Simulation summary

CdO (cadmium oxide) [P4₂/mnm]
functional: PBE+D3(BJ)
bulk modulus: 82 GPa
lab value: CdO (Fm-3m): bulk modulus 140 GPa

Co-Fe compound CoFe [P6̄m2]
functional: DFT (PBEsol)
bulk modulus: 307 GPa
lab value: CoFe (Pm-3m): bulk modulus 188 GPa (300 K)

Ga6N5P [P3m1]
functional: PET-OMat-S (machine-learned potential)
bulk modulus: 135 GPa

PbGeCO [P3m1]
functional: MACE-MPA-0+D3(BJ) (machine-learned potential)
bulk modulus: 100 GPa

Sr-Zn-Al compound Sr₅Zn₄Al [P4/mmm]
functional: DFT (PBEsol)
bulk modulus: 43 GPa

InGa₂As₃ (indium gallium arsenide) [P3m1]
functional: DFT-LDA
bulk modulus: 67 GPa

AuAlS₂ (gold aluminum sulfide) [P6₃/mmc]
functional: SevenNet-0 (machine-learned potential)
bulk modulus: 60 GPa

simple cubic Sb, initial structure: P21/m
functional: DFT (PBEsol)
bulk modulus: 63 GPa
lab value: Sb (R-3m): bulk modulus 39.8 GPa